r2SCAN run on ZrO2, (001) film, about 8 Å thick finished: conduction band minimum below the vacuum level = 1.85 eV
RPBE run on HfZrO4 (HZO), (001) slab, ~8 Å thick ({101} of the parent tetragonal lattice), outermost O replaced by Se finished: conduction band minimum below the vacuum level = 4.74 eV
PBE+D3 run on Tl2O (thallous oxide) (space group R-3m, no. 166), free-standing 2D crystal, 1 layer thick finished: conduction band minimum below the vacuum level = 3.78 eV
PBEsol run on CdHgSTe(11-20) surface (space group R3m, no. 160), film 4.4 angstroms in thickness finished: conduction band minimum below the vacuum level = 3.88 eV
BLYP run on wurtzite cadmium sulphide(11-20) surface, film 8.3 angstroms in thickness finished: conduction band minimum below the vacuum level = 4.04 eV; vs experimental value: CdS (P63mc): electron affinity = 4.8 eV (single crystal, photoemission)
PBE run on CaGa2As2 (space group R-3m), (11-20) surface, 4.0 Å film finished: conduction band minimum below the vacuum level = 3.04 eV
PBE0@PBE run on InTe (indium monotelluride), neutral V_Te in a sheet, cell size N_atoms = 36 (remark: doubtful) finished: conduction band minimum below the vacuum level = 4.08 eV
HSE06@PBE run on YCl3 (yttrium(III) chloride) (space group C2/m, no. 12), free-standing 2D crystal, 2-layer slab finished: conduction band minimum below the vacuum level = 2.85 eV
PBEsol run on GaAlN2(100) surface (space group P-4m2, no. 115), film 14.1 angstroms in thickness finished: conduction band minimum below the vacuum level = 3.65 eV
HSE06 run on α-vanadium(V) oxide(010) surface (space group Pmmn, no. 59), film 17.5 angstroms in thickness finished: conduction band minimum below the vacuum level = 5.23 eV; vs experimental value: V2O5 (Pmmn): electron affinity = 6.46 eV
HSE06@PBE run on MgCdCl4, sheet finished: conduction band minimum below the vacuum level = 3.15 eV
SCAN run on Al3Sb2As(11-20) surface (space group P3m1, no. 156), film 6.4 angstroms in thickness finished: conduction band minimum below the vacuum level = 4.99 eV
PBE run on HfTiO4 (hafnium titanate) (space group P2/c, no. 13), (001) facet, film 7.7 angstroms in thickness finished: conduction band minimum below the vacuum level = 3.77 eV
HSE06 run on Ge3SSeTe(010) surface (space group Cm, no. 8), film 4.0 angstroms in thickness finished: conduction band minimum below the vacuum level = 3.81 eV
HSE06@PBE run on GaAlS3(010) surface (space group Cc, no. 9), film 12.8 angstroms in thickness finished: conduction band minimum below the vacuum level = 3.95 eV
PBEsol run on Ga3As2Sb(100) surface (space group Imm2, no. 44), film 6.2 angstroms in thickness finished: conduction band minimum below the vacuum level = 4.80 eV
PBEsol run on rock-salt CsCl (space group Fm-3m), (001) surface, 13.8 Å film finished: conduction band minimum below the vacuum level = 1.08 eV
HSE06 run on CdHgSSe(11-20) surface (space group P3m1, no. 156), film 6.3 angstroms in thickness finished: conduction band minimum below the vacuum level = 3.82 eV
SCAN run on rhombohedral germanium monotelluride(11-20) surface, film 12.5 angstroms in thickness finished: conduction band minimum below the vacuum level = 4.18 eV; vs experimental value: GeTe (R3m): electron affinity = 4.2 eV (2e+20 carriers per cm³, from Al-Al2O3-GeTe junction, tunnelling)
LAK run on GeS (space group R3m), (11-20) surface, 22.6 Å film finished: conduction band minimum below the vacuum level = 3.81 eV; vs experimental value: GeS (Pnma): electron affinity = 4.11 eV (photoemission ionisation energy minus band gap)
HSE06@PBE run on Cd2ZnS2Se(100) surface (space group I-4m2, no. 119), film 8.1 angstroms in thickness finished: conduction band minimum below the vacuum level = 3.89 eV
HSE06@PBE run on Ge7Si (space group C2/m), (110) surface, 13.0 Å film, hydrogen-capped finished: conduction band minimum below the vacuum level = 3.59 eV
LDA run on BiSbTe3 (space group R3m), sheet, 1 layer finished: conduction band minimum below the vacuum level = 4.53 eV
PBE run on GaAlNP(11-20) surface (space group R3m, no. 160), film 3.5 angstroms in thickness finished: conduction band minimum below the vacuum level = 3.44 eV